compound	space group	case	theory	remark	result	experiment
ordered Hg₀.₂Mg₀.₈Te(1 0 0) slab	I4̄, tetragonal	15.3 Å thick	RPBE	-	electron affinity 4.66 eV	-
WPSb(0 1 0) slab	Cmc2₁, orthorhombic	18.1 Å thick	PET-OMat-S (machine-learned potential)	-	surface energy 0.86 J/m2	-
Al₂In₂P₃As	Amm2, orthorhombic	-	MACE-MPA-0 (machine-learned potential)	-	energy of mixing from In4P3As and Al4P3As in the Amm2 structure 11.27 meV/atom	-
Mn₃Sn(0001) slab	P6₃/mmc, hexagonal	4.2 Å thick	PBE	-	work function 4.39 eV	-
alpha-GeSe	Pnma	sheet, 2 layers	r2SCAN+rVV10	-	electron affinity 3.54 eV	GeSe (Pnma): electron affinity = 4.27 eV (ionisation energy less the band gap)
Ag₃CuI₄	P4̄3m, cubic	Hᵢ⁰, 32-atom simulation cell	vdW-DF-C09	doubtful: the moment doesn't fit the electron count, so bands are partly filled on this k-mesh	net spin moment of the cell 0.763 μB; largest spin moment on one atom 0.087 μB	-
Hf₃AlN(1 1 0) slab	Cmcm, orthorhombic	6.3 Å thick	PBEsol	-	mean distance to the nearest neighbour 2.258 Å; distance between the film's outermost nuclei 5.146 Å; shortest distance between two atoms 2.033 Å	-
ThCo₂As₂(1 0 0) slab	P4/nmm, tetragonal	8.3 Å thick	PBEsol	-	surface energy 1.46 J/m2	-
MgZnO2	P3m1	P substituting for O (next to 3 Mg and 1 Zn), 1 in 18	PBE	-	net spin moment of the cell 0.999 μB; largest spin moment on one atom 0.315 μB	-
LiBi	P4/mmm	-	PET-MAD-S 1.6 (machine-learned potential)	-	volume 23.8 Å³/atom	-
wurtzite CdS	-	V_Cd⁰, 36-atom simulation cell	PBEsol	doubtful: the moment doesn't fit the electron count, so bands are partly filled on this k-mesh	net spin moment of the cell 1.111 μB; largest spin moment on one atom 0.113 μB	-
TiTaN₂	P3̄m1, trigonal	V_Ti⁰, 36-atom simulation cell	PBE	-	mean outward shift of the defect site's first shell of neighbours 0.118 Å; largest shift of a host atom 0.186 Å	-
rock-salt MgSe(0 0 1) slab	Fm3̄m, cubic	13.6 Å thick	LDA	-	calculated band gap 1.67 eV	bulk MgSe (zincblende, F-43m): band gap = 4.0 eV
tetradymite-type Sb2SeTe2	R-3m	As substituting for Te, 1 in 14	PBE+D3(BJ)	-	lattice constant a 4.157 Å; lattice constant c 29.30 Å; mean distance from the doped site to its 3 nearest neighbours 2.750 Å; change in volume per atom -1.344 %	-
RuNi	R-3m	(11-20) surface, 6.5 Å film	PBEsol	-	work function 4.72 eV	-
Ge2Si5	P1	neutral Si vacancy (site 4 of 10), 28-atom cell, Ge-rich	PET-OMat-S (machine-learned potential)	-	defect formation energy 2.76 eV	-